Q: What does r2SCAN+U give for Ba2Fe4O11Sr2 (Cmmm)?
A: The calculated energy gap is 0.69 eV.

Q: What does PBE give for BaCs2EuI6 (R3)?
A: The calculated energy gap is 1.25 eV.

Q: What does HSE06 give for AuBrCs6O2 (P-6m2)?
A: The calculated energy gap is 2.64 eV.

Task: estimate the GW (G0W0@r2SCAN) result for Li2Si2O5 (Ccc2).
Answer: calculated energy gap 8.97 eV

Task: estimate the r2SCAN result for F6NaNb (Fm-3m).
Answer: calculated energy gap 6.16 eV

Q: What does an optimally tuned hybrid with spin-orbit coupling give for chalcopyrite CuGaS2?
A: The calculated energy gap is 2.40 eV.
In the lab, it shows a band gap of 2.44 eV (chalcopyrite).

Q: What does HSE06 give for cubic antiperovskite ClLi3O?
A: The calculated energy gap is 6.43 eV.

Q: What does r2SCAN+U+rVV10 give for Mn3O(OH)5 (P1)?
A: The calculated energy gap is 1.57 eV.

Q: What does HSE06 give for I5Lu2SbSe2 (Pm)?
A: The calculated energy gap is 1.68 eV.

Task: estimate the HSE06 result for Ra2LaBiO6 (R-3).
Answer: calculated energy gap 3.58 eV

Q: What does HSE06 give for LiScZrO4 (P2/c)?
A: The calculated energy gap is 5.79 eV.

Q: What does r2SCAN give for F6MoNaRb2 (Fm-3m)?
A: The calculated energy gap is 3.06 eV.

Q: What does r2SCAN give for K4O3Rb2 (C2/m)?
A: The calculated energy gap is 2.02 eV.

Task: estimate the r2SCAN+rVV10 result for Rb2AgBiCl6 (Fm-3m).
Answer: calculated energy gap 2.10 eV

Q: What does r2SCAN give for Cu4F18Mn5 (P1)?
A: The calculated energy gap is 0.27 eV.

Task: estimate the HSE06 result for B6P (R-3m).
Answer: calculated energy gap 3.21 eV
When it is measured, the band gap is 3.3 eV (boron carbide type, 300 K, indirect, E perpendicular to c, optical absorption).

Task: estimate the HSE06 result for delafossite AgLuO2 (R-3m).
Answer: calculated energy gap 3.51 eV

Q: What does r2SCANh give for BaBrCuO2 (Cmcm)?
A: The calculated energy gap is 2.23 eV.

Q: What does r2SCAN give for Rb2O3(ClO4) (Amm2)?
A: The calculated energy gap is 1.79 eV.

Task: estimate the DD-r2SCANH result for FNa (R3m).
Answer: calculated energy gap 12.86 eV
In experiments on FNa (Fm-3m), the optical gap is 10.6 eV (lowest absorption peak).

Q: What does HSE06 give for PbHgOCl2 (Pmma)?
A: The calculated energy gap is 2.93 eV.

Q: What does DD-r2SCANH with spin-orbit coupling give for BBaF7Mg (R-3)?
A: The calculated energy gap is 13.82 eV.

Q: What does HSE06 give for gamma-Ca2SiO4 (Pnma)?
A: The calculated energy gap is 5.92 eV.

Q: What does HSE06 give for As3Mg4Na (R-3m)?
A: The calculated energy gap is 1.63 eV.